Formula & Space group & Theory & Remark & V/N [A^3/atom] & experiment \\
\hline
SnSSe & P2/m & DFT (LDA) & - & 23.1 & - \\
CuSnO2 & Imma & PET-OMat-S (machine-learned potential) & not the ground state & 19.8 & - \\
Mg$_4$HfSiO$_8$ & F-43m, cubic & DFT-PBEsol & - & 10.5 & - \\
HfSi$_4$Ge$_5$ & Cm, monoclinic & DFT-PBEsol & - & 22.7 & - \\
MgCdTe$_2$ & I-42d, tetragonal & PBEsol+D3 & - & 33.4 & - \\
In6Se7 & P21/m & PET-OMat-S (machine-learned potential) & - & 27.2 & In6Se7 (P21): volume = 25.55 Å³/atom (diffraction) \\
Cs$_4$ZnPAs & R3m, rhombohedral & MACE-MPA-0 (machine-learned potential) & - & 44.9 & - \\
Al$_2$TaCo$_3$ & Cm, monoclinic & PET-OMat-S (machine-learned potential) & - & 13.0 & - \\